Computed values

Compound, Symmetry, Case, Functional, Cell volume per atom [A^3/atom], experimental value
Cd2MgTe3, P3m1, -, PET-OMAD-S (machine-learned potential), 34, -
rutile MgF2, P42/mnm, at 4 GPa, PBE+D3(BJ), 11, MgF2 (P42/mnm) at ambient pressure: volume 10.73 Å³/atom (diffraction)
SrAlSiH, P3m1, -1.5% biaxial strain in the (0001) plane, DFT (r2SCAN), 19, -
zinc-blende gallium arsenide, -, -, DFT (PBE), 24, volume 22.59 Å³/atom (diffraction)
CaSr3, Pm-3m, -, DFT (PBEsol), 49, -
NaSe2Y, R-3m, under biaxial strain of -2.4% in the (0001) plane, revPBE, 26, -
α-NbPd3, -, -, DFT (r2SCAN), 15, volume 15.01 Å³/atom (diffraction)
GaInN2, P3m1, -, PET-OMat-S (machine-learned potential), 14, -
CaCl2, Fm-3m, -, PET-OMAD-S+D3(BJ) (machine-learned potential), 23, CaCl2 (Pnnm): volume 28.09 Å³/atom (diffraction)
BIn3P4, P-43m, -, DFT (PBE), 22, -
C3CaMg2N6, C2/m, -, DFT (PBEsol), 12, -
RbO3Cl, R3m, -, DFT (r2SCAN), 17, volume 17.51 Å³/atom (diffraction)
CsCl-type YTl, Pm-3m, -, DFT-LDA, 25, volume 26.39 Å³/atom (diffraction)
Ni2Ti3, P-3m1, -, SevenNet-l3i5 (machine-learned potential), 16, -
CLaRu, P4/nmm, -, DFT (r2SCAN), 20, -
N4Nb3Zr, P-6m2, -, DFT (r2SCAN), 11, -